Computed values

α-quartz SiO2 (space group P3121) (+1.5% biaxial strain in the (0001) plane) was studied in PBE+D3, where its volume equals 12 Å³/atom. Experimentally, unstrained SiO2 (P3121) has a volume of 12.62 Å³/atom (diffraction).
PbFCl-type FIPb was studied in DFT-LDA, where its hole mass (harmonic mean over directions) equals 0.666 m_e.
AlCu (space group P63/mmc, hexagonal) was studied in r²SCAN, where its calculated band gap equals 0.0 eV. In the lab, AlCu (body-centered orthorhombic) shows a band gap of 0 eV (metallic, no gap).
Cd2SSe (space group P-4m2) (-0.8% biaxial strain in the (001) plane) was studied in GGA-PBEsol, where its longitudinal speed of sound in a polycrystal equals 3.866 km/s, its transverse speed of sound in a polycrystal equals 1.740 km/s and its elastic Debye temperature equals 196.4 K.
Within GGA-PBEsol, rhombohedral aluminium carbide (space group R-3m, rhombohedral) (at p = 15 GPa) is found to have a hole mass (harmonic mean over directions) of 0.803 m_e, a shear modulus (Hill average) of 126.4 GPa, a Young's modulus (Hill average) of 318.6 GPa, an elastic constant C11 of 408.4 GPa and an elastic constant C12 of 178.3 GPa.
Within GGA-PBEsol, NaSbSr (space group P-62m, hexagonal) (remark: doubtful) is found to have a static dielectric constant of 18.
CuAu-I AlAs2Ga (-1.2% equibiaxial strain in (110)) was studied in HSE, where its calculated band gap equals 1.8 eV.
Within SevenNet-l3i5 (machine-learned potential), Al3NiPtRh (space group P4mm, tetragonal) is found to have a shear modulus (Hill average) of 29.69 GPa, a Young's modulus (Hill average) of 84.51 GPa, an elastic constant C11 of 196.4 GPa, an elastic constant C12 of 182.1 GPa, an elastic constant C13 of 176.3 GPa and an elastic constant C33 of 190.3 GPa.